First-principles data

## TaNbC2 (tantalum niobium carbide) in P-6, No. 174, pressurized to 5 GPa
PBE results
average volume per atom: 12.0 Å³ per atom

## Cu6PtNi in P4/mmm
PBE+rVV10L results
average volume per atom: 12.2 Å³ per atom

## Au-Ag-Ga compound AuAgGa2 in Fm-3m, No. 225, pressurized to 3 GPa
PBEsol+D3(BJ) results
average volume per atom: 15.8 Å³ per atom

## vanadium dioxide in I4/mmm, No. 139
PBEsol results
average volume per atom: 23.1 Å³ per atom
experimental value: VO2 (P21/c): volume = 9.84 Å³/atom (diffraction)

## CuGaSSe in Cc, +2.4% biaxial strain in the (100) plane
RPBE results
average volume per atom: 23.1 Å³ per atom

## Ga4C (gallium carbide) in R-3m, No. 166, +1% (0001) biaxial strain
r²SCAN results
average volume per atom: 18.9 Å³ per atom

## CGe2HfSi2 in P3m1, No. 156
PET-MAD-S 1.6 (machine-learned potential) results
average volume per atom: 16.4 Å³ per atom

## Cd2SSe3Zn2 in Pm, No. 6
SevenNet-l3i5 (machine-learned potential) results
average volume per atom: 25.9 Å³ per atom

## Ba3ZrTi2O9 (barium zirconium titanium oxide) in Pmm2, No. 25, pressurized to 1.5 GPa
PET-OMAD-S (machine-learned potential) results
average volume per atom: 13.3 Å³ per atom

## CoPtNi2Si4 (cobalt platinum nickel silicide) in P2_1/m, No. 11, -0.8% (001) biaxial strain
GFN1-xTB (tight binding) results
remark: doubtful: it relaxed to a cell whose proportions differ from the given one's by over 8%
average volume per atom: 13.9 Å³ per atom

## LiNiO2 in I41/amd
PBE results
average volume per atom: 8.6 Å³ per atom

## ZnAg6Cl8 (zinc silver chloride) in Fm-3m, No. 225
GFN1-xTB (tight binding) results
average volume per atom: 22.5 Å³ per atom

## WMoSe4 (tungsten molybdenum selenide) in Pmma, No. 51, +2% (100) biaxial strain
PBE+D3(BJ) results
average volume per atom: 20.4 Å³ per atom

## Ag-Bi compound Ag3Bi in P-6m2, No. 187
LDA results
average volume per atom: 19.6 Å³ per atom

## ThNi2Ge2 (thorium nickel germanide) in I4/mmm, No. 139, -0.75% (001) biaxial strain
PBEsol results
average volume per atom: 16.3 Å³ per atom

## TiMo2SnSe8 (titanium molybdenum tin selenide) in C2/m, No. 12, -1% uniaxial deformation along [001]
PBEsol results
average volume per atom: 22.1 Å³ per atom

## Fe3CoB2 (iron cobalt boride) in Fmm2, No. 42
PET-OMat-S (machine-learned potential) results
average volume per atom: 9.0 Å³ per atom

## Ga-Al compound GaAl in Cm, No. 8
PBEsol results
average volume per atom: 16.9 Å³ per atom

## Mo2S3Te in Imm2, No. 44
PBE+D3(BJ) results
average volume per atom: 19.1 Å³ per atom

## MgZnO2 in R3m, +0.8% biaxial strain in the (0001) plane
PBEsol results
average volume per atom: 12.0 Å³ per atom

## RuCu2Al6 in Cmmm
PBE results
average volume per atom: 16.6 Å³ per atom

## GaNbC2 (gallium niobium carbide) in P6_3mc, No. 186
PBE results
average volume per atom: 13.9 Å³ per atom

## CHfMoN in R3m, No. 160
PET-MAD-S 1.6 (machine-learned potential) results
average volume per atom: 11.1 Å³ per atom

## CuBiS3 (copper bismuth sulfide) in R3c, No. 161, pressurized to 6 GPa
PET-OMAD-S (machine-learned potential) results
average volume per atom: 17.4 Å³ per atom